DFT results

CsCl-type RbI (Pm-3m), +1% biaxial strain in the (001) plane / RPBE / volume: 51.6 Å³/atom [lab value: unstrained RbI (Fm-3m): volume 49.47 Å³/atom (diffraction)]